First-principles data

| Compound | Space group | System | measured | Method | Remark | Result |
|---|---|---|---|---|---|---|
| Ni2Cu5 | C2/m | (100) surface plane, 4.1 Å slab | - | MACE-MPA-0 (machine-learned potential) | - | γ_surf 1.65 J m⁻² |
| ordered Ge1.5Si1.5N4 | R3 | S substitutional on N (next to 3 Si), 1 in every 16 substituted | - | DFT (PBEsol) | - | computed max. energy gap near E_F 1.768 eV; computed energy of the lowest unoccupied state relative to the highest occupied state 0.000 eV |
| SrZrO3 | Pnma | (001) surface plane, 8.6 Å slab | - | HSE06@PBE | - | EA 1.73 eV |
| LaCo2B2 | I4/mmm | (100) surface plane, 3.6 Å slab | - | DFT (PBEsol) | - | γ_surf 2.43 J m⁻² |
| AgBiOTe | P4/nmm | (100) surface plane, 8.1 Å slab | - | DFT (PBE) | - | EA 3.71 eV |
| MnCl3 | P3212 | 2D slab, 2-layer-thick film | - | r2SCAN+rVV10 | not the ground state | energy of cleavage 0.18 J m⁻² |
| LiAg | R-3m | (10-10) surface plane, 5.9 Å slab | - | PET-OMAD-S (machine-learned potential) | - | γ_surf 0.86 J m⁻² |
| CuInSSe | Cc | - | - | DFT (PBE) | - | Voigt–Reuss–Hill shear modulus 23.01 GPa; E_Hill 61.03 GPa |
| zincblende GaN | - | neutral vacancy on the Ga sublattice, 32-atom supercell | - | DFT (PBEsol) | - | total spin magnetic moment of the cell 3 Bohr magnetons; maximum local spin moment 0.444 Bohr magnetons |
| NaLaZr2O6 | Imm2 | - | - | DFT (r2SCAN) | doubtful | harmonic mean of the directional hole effective masses 1.948 m₀ |
| wurtzite CdS | - | - | band gap = 2.58 eV (at 1.3 K) | DFT (r2SCAN) | - | computed E_g 1.65 eV |
| Hg3Zn3Se3TeS2 | P31m | - | - | PET-OMAD-S (machine-learned potential) | - | bulk elastic modulus 55 GPa |
| FeNiB2 | Pmn21 | (100) surface, 9.2 Å film | - | WC | doubtful: it includes the strain energy of another functional's geometry | γ_surf 3.29 J m⁻² |
| Fe2Co3 | I4/mmm | (001) surface plane, 14.2 Å slab | - | DFT (PBEsol) | - | net magnetic moment μ 2.11 μB/atom |
| ordered W0.5Mo0.5Si2 | P21/m | - | - | DFT (PBEsol) | - | DOS near E_F (about ±0.4 eV) 0.126 states/eV per atom |
| rocksalt NbC | Fm-3m | neutral vacancy on the C sublattice, 32-atom supercell | - | DFT (r2SCAN) | - | DOS near E_F (about ±0.4 eV) 0.367 states/eV per atom |